Calculated properties

At the DFT (r2SCAN) level, PdS (palladium sulfide) [P63mc] shows a speed of sound (longitudinal, polycrystalline) of 4.031 km/s, a transverse elastic wave velocity in the polycrystal of 1.068 km/s and a Debye temperature derived from elastic moduli of 135.8 K.

At the MACE-MPA-0+D3(BJ) (machine-learned potential) level, ZnWO4 [F-43m] (on the lattice of ZnTeO4) shows a speed of sound (longitudinal, polycrystalline) of 4.612 km/s, a transverse elastic wave velocity in the polycrystal of 1.784 km/s and a Debye temperature derived from elastic moduli of 199.0 K.

According to GFN1-xTB (tight binding), GeSn [Fm-3m] has a speed of sound (longitudinal, polycrystalline) of 4.083 km/s, a transverse elastic wave velocity in the polycrystal of 1.762 km/s and a Debye temperature derived from elastic moduli of 215.3 K.

According to PET-OMAD-S (machine-learned potential), TaZn3 [Pm-3m] has a speed of sound (longitudinal, polycrystalline) of 4.572 km/s, a transverse elastic wave velocity in the polycrystal of 2.619 km/s and a Debye temperature derived from elastic moduli of 355.6 K.

According to PET-OMat-S (machine-learned potential), perovskite-type Mn4C has a speed of sound (longitudinal, polycrystalline) of 7.329 km/s, a transverse elastic wave velocity in the polycrystal of 4.069 km/s and a Debye temperature derived from elastic moduli of 610.8 K.

As measured, PbS (Fm-3m) has a longitudinal speed of sound of 3.77 km/s (galena, mean value for mineral), a transverse speed of sound of 2.05 km/s (from the shear modulus and density) and a Debye temperature of 229 K (rock salt, 300 K). According to DFT-LDA, galena (lead sulfide) [Fm-3m] has a speed of sound (longitudinal, polycrystalline) of 3.773 km/s, a transverse elastic wave velocity in the polycrystal of 2.153 km/s and a Debye temperature derived from elastic moduli of 245.2 K.

At the MACE-MPA-0 (machine-learned potential) level, Al3Ni [Pm-3m] shows a speed of sound (longitudinal, polycrystalline) of 6.202 km/s, a transverse elastic wave velocity in the polycrystal of 2.829 km/s and a Debye temperature derived from elastic moduli of 396.0 K.

At the PET-MAD-S 1.6+D3(BJ) (machine-learned potential) level, ordered KI0.75Cl0.25 [Pm-3m] shows a speed of sound (longitudinal, polycrystalline) of 2.924 km/s, a transverse elastic wave velocity in the polycrystal of 1.671 km/s and a Debye temperature derived from elastic moduli of 161.4 K.

According to DFT (r2SCAN), wurtzite Si0.5Ge0.5 has a speed of sound (longitudinal, polycrystalline) of 6.610 km/s, a transverse elastic wave velocity in the polycrystal of 4.031 km/s and a Debye temperature derived from elastic moduli of 477.4 K.

According to PBE+U, half-Heusler LuNiBi [F-43m] (remark: doubtful) has a speed of sound (longitudinal, polycrystalline) of 3.625 km/s, a transverse elastic wave velocity in the polycrystal of 2.089 km/s and a Debye temperature derived from elastic moduli of 248.3 K.

At the PET-OMat-S (machine-learned potential) level, Cu3Au-type ScIr3 shows a speed of sound (longitudinal, polycrystalline) of 4.631 km/s, a transverse elastic wave velocity in the polycrystal of 2.512 km/s and a Debye temperature derived from elastic moduli of 335.7 K.

When unstrained Si3N4 (amorphous) is measured, the Debye temperature is 985 K. When unstrained Si3N4 (phase not stated) is measured, the longitudinal speed of sound is 10.66 km/s (ceramic, sample density 3.15 g/cm3) and the transverse speed of sound is 6000 m/s (ceramic). At the PET-MAD-S 1.6+D3(BJ) (machine-learned potential) level, Si3N4 (silicon nitride) [Fd-3m] (cell parameters taken from Ge3N4) shows a speed of sound (longitudinal, polycrystalline) of 10.34 km/s, a transverse elastic wave velocity in the polycrystal of 7.085 km/s and a Debye temperature derived from elastic moduli of 1074 K.

At the MACE-MPA-0+D3(BJ) (machine-learned potential) level, cubic double perovskite Ba2BiTaO6 shows a speed of sound (longitudinal, polycrystalline) of 5.170 km/s, a transverse elastic wave velocity in the polycrystal of 2.574 km/s and a Debye temperature derived from elastic moduli of 339.8 K.

At the PET-OMAD-S (machine-learned potential) level, LiPtIn2 [Fm-3m] shows a speed of sound (longitudinal, polycrystalline) of 3.553 km/s, a transverse elastic wave velocity in the polycrystal of 1.630 km/s and a Debye temperature derived from elastic moduli of 211.6 K.

When ScN (Fm-3m) is measured, the Debye temperature is 721 K. At the rVV10 level, cubic scandium nitride shows a speed of sound (longitudinal, polycrystalline) of 9.799 km/s, a transverse elastic wave velocity in the polycrystal of 6.062 km/s and a Debye temperature derived from elastic moduli of 879.1 K.

According to CHGNet 0.3.0 (machine-learned potential), C15 ScAl2 has a speed of sound (longitudinal, polycrystalline) of 5.370 km/s, a transverse elastic wave velocity in the polycrystal of 2.010 km/s and a Debye temperature derived from elastic moduli of 258.6 K.